Calculated properties

D022 niobium trialuminide was studied in HSE06, where its average DOS within approximately ±0.2 eV of the Fermi level equals 0.072 states/eV per atom.
Within HSE06, tetragonal InRh2Ta2 (I4/mmm, #139) is found to have a theoretical Eg of 0.0 eV.
Within PBEsol+SOC, tetragonal CuMnRbTe2 (I-4m2, #119) is found to have a largest on-site spin moment of 4.149 μB and a maximum on-site orbital magnetic moment (absolute value) of 0.031 μB.
Within PBEsol, Ti6Ga2Se (Fm-3m) (remark: without LO-TO splitting) is found to have a highest optical phonon frequency at Γ of 406 cm⁻¹.
Within LDA, monoclinic Cs4O4Sn (C2/m, #12) is found to have an effective mass of electrons of 0.37 m_e.
rhombohedral Hf3S8Zr (R-3m, #166) (+3.6% [1-100] uniaxial strain, lateral dimensions fixed) was studied in SCAN0 (remark: doubtful: the step to a band edge, which was taken from another method's bands, may not hold here), where its theoretical Eg equals 2.8 eV.
trigonal GaN4Sb3 (P3m1, #156) was studied in MACE-MPA-0 (machine-learned potential) (remark: doubtful: it relaxed to a cell whose proportions differ from the given one's by over 8%), where its E_form equals 0.4 eV/atom.
Within RPA@r2SCAN, tetragonal HfN2Ti3 (P4mm, #99) is found to have an E_form of -1.2 eV/atom.
Ni3Sn-type InTi3 (-1% axial strain in the [1-100] direction) was studied in r2SCAN, where its volume equals 18 Å^3/atom.
orthorhombic aluminum tetraoxycarbide (Cmc2_1, #36) (-0.5% axial strain in the [100] direction) was studied in HSE06, where its unit cell dimension a equals 5.705 Å, its unit-cell parameter b equals 8.569 Å, its lattice parameter c equals 9.109 Å, its mass density equals 2.744 g/cc, its average nearest-neighbor distance equals 1.798 Å and its shortest C–X distance (X in the first shell) equals 1.895 Å. In experiments on Al4CO4 (Cmc21), a = 5.76, b = 8.537, c = 9.121 Å (diffraction, on the paper's own axes).
Within CHGNet 0.3.0 (machine-learned potential), rhombohedral Pb4S2Se3Sn (R-3m, #166) (-2% biaxial strain parallel to (0001)) is found to have a volume of 28 Å^3/atom.
CaAl2Te4 (I422) was studied in MS-B86bl, where its E_form equals -0.8 eV/atom.
C11b molybdenum digermanide was studied in RPA@r2SCAN, where its E_form equals -0.2 eV/atom.
Within PBEsol, MgZnO2 (R3m) (remark: without LO-TO splitting) is found to have a highest optical phonon frequency at Γ of 608 cm⁻¹.
Within vdW-DF-cx, triclinic C12H36Cl12O6S6Tc3 (P-1, #2) is found to have a largest on-site spin moment of 2.337 μB.
YRu (P63/mmc) was studied in PET-OMAD-S (machine-learned potential) (remark: without LO-TO splitting), where its highest optical phonon frequency at Γ equals 309 cm⁻¹.
orthorhombic dimolybdenum carbide (Pnma, #62) was studied in PBEsol, where its E_form equals -0.2 eV/atom. As measured, Mo2C (phase not stated) has a formation enthalpy of -11 kcal/mol (298 K, combustion calorimetry).
hexagonal As2CuEu2Ni (P-6m2, #187) was studied in MACE-MPA-0 (machine-learned potential), where its elastic stiffness constant C44 equals 31.57 GPa, its ν_VRH equals 0.262, its vL (polycrystal) equals 3.902 km s⁻¹, its transverse wave speed cT in a polycrystalline solid equals 2.217 km s⁻¹ and its Debye temperature (elastic) equals 266.5 K.
monoclinic AgCo2Ni5 (P2, #3) (+0.75% biaxial strain parallel to (001)) was studied in r2SCAN, where its longest Ag bond length in the first coordination shell equals 2.603 Å and its (001) out-of-plane strain equals -0.464 %.
Within revTPSS, orthorhombic Al3Zn3Zr2 (Pmmm, #47) (+1.5% biaxial strain parallel to (100)) is found to have a theoretical Eg of 0.0 eV.
Within PBEsol, Sc2CrNi9 (P4/mmm) is found to have a unit cell dimension a of 3.590 Å, a lattice parameter c of 10.82 Å, a mass density of 7.980 g/cc and an average nearest-neighbor distance of 2.484 Å.
Within r2SCAN+D3(BJ)-ATM, tetragonal AlMo5W4 (P4/mmm, #123) is found to have an average DOS within approximately ±0.2 eV of the Fermi level of 0.677 states/eV per atom.
Within HSE06, rhombohedral BaO8P2Pb2 (R3m, #160) is found to have a volume of 14 Å^3/atom.
tetragonal CdGeSe4Zn (I-4, #82) (-4.5% biaxial strain parallel to (001)) was studied in PBEsol+D3, where its effective mass of electrons equals 0.12 m_e.
Within r2SCAN, orthorhombic InNi4SbSn2 (Pmm2, #25) is found to have a volume of 16 Å^3/atom.
orthorhombic InPtSr (Pnma, #62) was studied in r2SCAN, where its E_form equals -0.9 eV/atom.
rhombohedral BrF2K (R-3m, #166) was studied in vdW-DF-cx (remark: without LO-TO splitting), where its highest optical phonon frequency at Γ equals 446 cm⁻¹.
delafossite LaCuO2 (R-3m) (-0.8% biaxial strain in the (10-10) plane) was studied in HSE06 (remark: doubtful), where its hole effective mass mh* harmonically averaged over directions equals 2.895 m_e.
cubic Al4Cu4La3 (I-43m, #217) was studied in PBEsol, where its average DOS within approximately ±0.4 eV of the Fermi level equals 0.482 states/eV per atom.
cubic AsPdRu (F-43m, #216) was studied in PET-OMat-S (machine-learned potential) (remark: without LO-TO splitting), where its highest optical phonon frequency at Γ equals 239 cm⁻¹.
Within PBEsol, trigonal BaFeO6Rh (P312, #149) (under 1.5 GPa) (remark: doubtful) is found to have an elastic stiffness constant C13 of 64.09 GPa, an elastic stiffness constant C33 of 111.1 GPa, an elastic stiffness constant C44 of 36.40 GPa, a largest on-site spin moment of 1.757 μB, a ν_VRH of 0.338 and a vL (polycrystal) of 5.430 km s⁻¹.
Within HSE06, PbAuF5 (P-1) is found to have a lowest zone-center optical phonon frequency (negative if imaginary) of -56.10 cm⁻¹.